DFT results

As measured, NbCoB2 (Pnma) has a volume of 9.72 Å³/atom (diffraction). At the DFT-PBEsol level, NbCoB₂ (Pnma) shows an atomic volume of 9 Å3/atom.
At the PET-OMat-S (machine-learned potential) level, Be substituting for Pb in PbSe2 (I4/mcm) (1 in 8) shows a substitutional energy of 0.9 eV.
At the DFT-PBEsol level, TaOsSb(110) (F-43m) (6.5 Å slab) shows a workfunction of 4.4 eV.
At the DFT-HSE06 level, NiCu₂(0001) (P-3m1) (6.1 Å slab) shows a density of states within about 0.2 eV of the Fermi energy of 0.400 states/eV per atom.
According to r2SCAN+D3(BJ), a Rh_W center in 2H-WSe₂ (P6₃/mmc) (doped with 25% rhodium) has a lattice constant a of 3.327 Å, a c-axis lattice parameter of 12.87 Å, an average of the 6 shortest interatomic distances from the doping site of 2.473 Å and a lattice volume change on a per-atom basis of 0.180 %.
According to BEEF-vdW, a Pd_Cu center (next to 6 Hf and 3 Zn) in HfCuZn (P31m) (1/9 substitution) has a substitutional energy of -0.9 eV.
According to r2SCAN+SOC, BaAgSb (I4₁md) (remark: doubtful: it includes the strain energy of another functional's geometry) has a ΔEf of -0.9 eV/atom.
According to DFT-PBEsol, a Fe_Pt center (next to 8 Nb and 4 Pt) in Nb₂Pt₃ (C2/m) (1/21 substitution) has a substitutional energy of 1.7 eV.
At the DFT-PBEsol level, YScPt (P-62m) shows a K0 of 96 GPa.
At the SevenNet-l3i5 (machine-learned potential) level, ThNiPb (F-43m) shows a lowest optical phonon frequency at Γ (imaginary shown as negative) of 105.6 cm-1.
At the DFT-PBEsol level, an Au_Ag⁰ center (next to 9 Ag and 3 Au) in Au₂Ag₂In (R3m) (supercell size: 35 atoms, reference: pure elements) shows a ΔEf of -0.1 eV.
At the DFT-r2SCAN level, Pd substituting for Cu (site 4 of 4) in Ag3Cu2 (P4mm) (1 in 16) shows a density of states within about 0.4 eV of the Fermi energy of 0.270 states/eV per atom.
At the DFT-r2SCAN level, a neutral Ba vacancy in BaPt2Sb2 (C2/m) (40-atom cell) shows a density of states within about 0.4 eV of the Fermi energy of 0.488 states/eV per atom.
According to BEEF-vdW, Pb₄SnS₃Se₂(010) (Cm) (8.4 Å slab) (remark: doubtful: it includes the strain energy of another functional's geometry) has a γ_surf of 0.3 J/m².
According to HSE12s, BeHgS₂(100) (Pna2₁) (6.4 Å slab) has a calculated minimum direct band gap of 3.072 eV.
At the SCAN+rVV10 level, Rb₂TeCl₂Br₄(101) (I4/m) (18.3 Å slab) shows an ionization energy of 6.3 eV.
According to SOGGA, the (100) surface of LaFe2PN (Cmcm) (7.5 Å film) (remark: doubtful: it includes the strain energy of another functional's geometry) has a γ_surf of 2.1 J/m².
At the DFT-HSE06 level, a Sn_S⁰ center in CuSn₂SeS₃ (R-3m) (supercell size: 28 atoms, reference: pure elements) (remark: doubtful: it includes the strain energy of another functional's geometry) shows a ΔEf of 1.1 eV.
According to BEEF-vdW, a V_Ni⁰ center (site 2 of 2) in Ti₈PdNi₃ (P4/mmm) (supercell size: 48 atoms, reference: pure elements) (remark: doubtful: it includes the strain energy of another functional's geometry) has a ΔEf of 1.6 eV.
According to DFT-HSE06, a V_S⁰ center in Ga₂S₂Se (I4₁md) (40-atom supercell) has an average outward relaxation of the first-neighbor shell around the defect of 0.066 Å and a largest atomic shift in the host crystal of 1.052 Å.
According to DFT-r2SCAN, Sc₃VRu₄(110) (P4/mmm) (8.8 Å slab) has a density of states within about 0.2 eV of the Fermi energy of 0.777 states/eV per atom.
According to DFT-PBEsol, Mg₃ZnGa₂P₂N₈ (P1) has an average high-frequency dielectric constant of 4.910 and a direction-averaged n(0) of 2.216.
At the r2SCAN-L level, a Bi_Ni center in V₃Ni (Pm-3n) (1/8 substitution) shows a density of states within about 0.4 eV of the Fermi energy of 1.312 states/eV per atom.
According to DFT (LDA), a V_Ru⁰ center (14-fold site) in Ru₆GeSi₅ (Pmmm) (24-atom supercell) has a density of states within about 0.4 eV of the Fermi energy of 0.285 states/eV per atom.